First-principles data

Na2TlAgBr4 in P4/mmm was studied in DFT-r2SCAN, where its calculated minimum vertical gap between the valence and conduction bands equals 2.23 eV.
Within DFT-r2SCAN, CuNbOF4 in C2 is found to have an E_f of -2.64 eV per atom.
tetragonal TiWB₂O₈ in I4̄m2 was studied in DFT-r2SCAN, where its total magnetic moment per atom equals 0.00 Bohr magnetons per atom.
Within DFT-HSE06, KLiZn3O4 in Cm is found to have a calculated minimum vertical gap between the valence and conduction bands of 3.32 eV, a mass density of 4.55 g/cm³ and an E_compound − E_competing phases of -3 meV/atom.
triclinic NaWB₃O₈ in P1 was studied in DFT-r2SCAN, where its E_f equals -2.44 eV per atom.
orthorhombic KNaSe₃ in Cmc2₁ was studied in DFT-PBE, where its mean atomic volume equals 29.4 Å³ per atom.
monoclinic KNaSe₂S in P2₁ was studied in an optimally tuned hybrid with spin-orbit coupling, where its calculated E_gap equals 2.36 eV.
Within DFT-r2SCAN, trigonal AcTaSiO₆ in P312 (remark: without LO-TO splitting) is found to have a top zone-centre optical mode of 794 cm-1.
Within DFT-r2SCAN, trigonal CaNiAsH in P3m1 is found to have a mass density of 4.88 g/cm³, an E_compound − E_competing phases of 1 meV/atom, a cohesive energy of 3.72 eV per atom and an electronic DOS g(E_F) of 0.39 per eV per atom.
simple cubic Bi in Pm-3m was studied in DFT-r2SCAN, where its mean atomic volume equals 34.4 Å³ per atom. Experimentally, Bi (R-3m) has a volume of 35.07 Å³/atom (78 K, diffraction).
Within DFT-r2SCAN, Al2CO in Pna21 is found to have a mass density of 3.06 g/cm³, an E_compound − E_competing phases of 81 meV/atom and a cohesive energy of 5.84 eV per atom. As measured, Al2CO (wurtzite, P63mc) has a density of 3.09 g/cm³ (X-ray density).
Within DFT-r2SCAN, orthorhombic TlAgF₂ in Pmmn is found to have a mean atomic volume of 17.0 Å³ per atom.